{"compound": "Ti3Se4", "space_group": "P63/m", "system": "W dopant on a Ti site, 1 out of 12", "method": "r2SCAN+SOC", "remark": "doubtful: the average over energy may be far from the value at the Fermi level itself, and can even change the other way", "average DOS within approximately ±0.4 eV of the Fermi level [states/eV per atom]": 0.595}
{"compound": "CoPt2O6", "system": "thin (10-10)-oriented layer, about 13 Å thick, orientation given in the ordered crystal's axes, with sulfur in place of the outermost oxygen", "method": "HSE03", "computed band gap E_g [eV]": 0.00}
{"compound": "delafossite ScCuO2", "space_group": "R-3m", "system": "Ca dopant on a Sc site, 1 out of 7", "method": "GGA-PBEsol", "computed max. energy gap near E_F [eV]": 2.554, "computed E_LUMO − E_HOMO [eV]": 0.000, "experiment": "undoped ScCuO2 (3-layer polytype, R-3m): optical gap = 3.88 eV (powder, UV-vis absorption spectra)"}
{"compound": "Hf5TiC3N3", "space_group": "P3m1", "system": "neutral vacant N site (site 3 of 3), calculated in a cell of 36 atoms", "method": "mBEEF", "average DOS within approximately ±0.4 eV of the Fermi level [states/eV per atom]": 0.250}
{"compound": "Sr2InSn", "space_group": "Fm-3m", "method": "vdW-DF-cx", "average DOS within approximately ±0.2 eV of the Fermi level [states/eV per atom]": 0.695, "Fermi velocity averaged over the Fermi surface [10⁵ m/s]": 6.184}
{"compound": "WCrB2", "space_group": "I41md", "system": "(100) slab, 4.5 Å thick layer", "method": "GGA-PBEsol", "computed band gap E_g [eV]": 0.00}
{"compound": "Hf5TaFe4", "space_group": "P4/mmm", "system": "(110) slab, 6.6 Å thick layer", "method": "GGA-PBEsol", "work function [eV]": 4.29}
{"compound": "In2Al3P4Sb", "space_group": "Cm", "method": "GGA-PBEsol", "average electron effective mass [m_0]": 0.33}
{"compound": "Ga3Al2P4Sb", "space_group": "Cm", "system": "(010) slab, 7.9 Å thick layer", "method": "r2SCAN+SOC", "remark": "doubtful: it includes the strain energy of another functional's geometry", "surface energy [J/m2]": 0.81}
{"compound": "Y3Cu9Al2", "space_group": "C2/m", "system": "neutral vacant Y site (18-fold site), calculated in a cell of 28 atoms", "method": "DFT-LDA", "average DOS within approximately ±0.4 eV of the Fermi level [states/eV per atom]": 0.511}
{"compound": "ScHfCu", "space_group": "P4/nmm", "system": "(100) slab, 6.3 Å thick layer", "method": "N12", "surface energy [J/m2]": 1.87}
{"compound": "A7 Sb", "system": "Y at a substitutional site, doped with 6.25% yttrium", "method": "rMGGAC", "average DOS within approximately ±0.4 eV of the Fermi level [states/eV per atom]": 0.106}